1. Li2MnCl4 (space group I-42m, #121), +2.4% biaxial strain in (001), no Poisson relaxation: HSE06 net magnetization 0.71 μB per atom
2. GePb5C5Sn (space group Pmm2, #25): HSE06 theoretical energy band gap 0.00 eV
3. CdCu7O8 (space group P3m1, #156): r2SCAN a 3.164 Å, c-axis lattice parameter 21.66 Å, theoretical density 6.061 g/cm3, average nearest-neighbor distance 1.937 Å, shortest bond length from Cd to its first coordination sphere 2.160 Å, maximum distance from Cd to its first-shell neighbors 2.186 Å
4. La-326 (space group I4/mmm, #139): r2SCAN V/N 13.7 Å3/atom; vs measured: volume = 13.83 Å³/atom (298 K, diffraction)
5. Cr4GaTe4Se4 (space group F-43m, #216): SevenNet-0 (machine-learned potential) V/N 26.3 Å3/atom
6. MnAs2O6 (space group P-31m, #162), 120° spiral spin structure: AM05+U largest single-site spin moment (m_max) 4.666 Bohr magnetons, energy difference ΔE with respect to the FM-initialised solution -3.509 meV per Mn atom
7. PbCd2ZnSe4 (space group P1, #1), P1 ordered phase, 54% dissimilar pairs: r2SCAN formation energy from the elements -0.67 eV per atom
8. NiCu10Al3 (space group P3m1, #156), pressure: 8 GPa: PBEsol V/N 11.5 Å3/atom
9. Na2Ga2GeSn (space group P-6m2, #187): r2SCAN theoretical density 4.970 g/cm3, average nearest-neighbor distance 2.856 Å, a 4.833 Å, c-axis lattice parameter 6.222 Å, ⟨d⟩ from the Ga site to its 3 NNs 2.790 Å
10. Ga7P2As3Sb2 (space group Cm, #8): PBEsol (remark: doubtful: the gap is so narrow that the bands may be crossed or inverted) theoretical minimum direct band gap 0.114 eV
11. RhCo5Ni4 (space group P3m1, #156): PBEsol net magnetization 1.14 μB per atom
12. GeSb6S10 (space group R-3m, #166), -3% (0001) biaxial strain: rev-vdW-DF2 V/N 23.0 Å3/atom
13. C6H12Se2 (space group P-1, #2): HSE06+D3 average electron effective mass 2.54 mₑ
14. LaMnCoP2 (space group F222, #22): MACE-MPA-0 (machine-learned potential) formation energy from the elements -1.01 eV per atom
15. CIN (space group R3m, #160): r2SCAN+D4 V/N 25.6 Å3/atom
16. Mn6Fe3Co2Ni (space group Cm, #8), +1.5% (001) biaxial strain: r2SCAN V/N 10.3 Å3/atom